{"compound": "Al6Se5S", "space_group": "P3m1, #156", "method": "r2SCAN+D3(BJ)", "cell volume per atom [Å^3/atom]": 24}
{"compound": "21R-SiC", "system": "at p = 2 GPa", "method": "EDIP (force field)", "cell volume per atom [Å^3/atom]": 10, "observed": "SiC (P3m1) at ambient pressure: volume 10.35 Å³/atom (diffraction)"}
{"compound": "Sr2IrAl2", "space_group": "C2/m, #12", "method": "PBEsol", "cell volume per atom [Å^3/atom]": 26}
{"compound": "Ca8Pt", "space_group": "Fm-3m, #225", "method": "PET-OMat-S (machine-learned potential)", "cell volume per atom [Å^3/atom]": 39}
{"compound": "CuO", "space_group": "R3m, #160", "method": "SevenNet-0 (machine-learned potential)", "cell volume per atom [Å^3/atom]": 12, "observed": "CuO (C2/c): volume 10.11 Å³/atom (diffraction)"}
{"compound": "C10H10Br6IN2P", "space_group": "C2/m, #12", "system": "at p = 2 GPa", "method": "PET-MAD-S 1.6+D3(BJ) (machine-learned potential)", "cell volume per atom [Å^3/atom]": 14}
{"compound": "HBr phase III", "space_group": "Cmc21", "system": "-2.4% biaxial strain in the (001) plane", "method": "r2SCAN+D3(BJ)", "remark": "doubtful", "cell volume per atom [Å^3/atom]": 21, "observed": "unstrained HBr (Cmc21): volume 23.36 Å³/atom (diffraction)"}
{"compound": "Ag2S", "space_group": "Cmcm, #63", "method": "r2SCAN", "cell volume per atom [Å^3/atom]": 20, "observed": "Ag2S (P21/c): volume 18.93 Å³/atom (diffraction)"}
{"compound": "Ca5PdAg4", "space_group": "P4/mmm, #123", "method": "r2SCAN+SOC", "cell volume per atom [Å^3/atom]": 24}
{"compound": "LaPtGa2", "space_group": "Cmmm", "method": "PBEsol", "cell volume per atom [Å^3/atom]": 21}
{"compound": "Ag2As2SeS5", "space_group": "Cm, #8", "system": "at p = 3 GPa", "method": "MACE-MPA-0 (machine-learned potential)", "cell volume per atom [Å^3/atom]": 22}
{"compound": "Hg2SnSiP4", "space_group": "C2, #5", "method": "PBEsol", "cell volume per atom [Å^3/atom]": 23}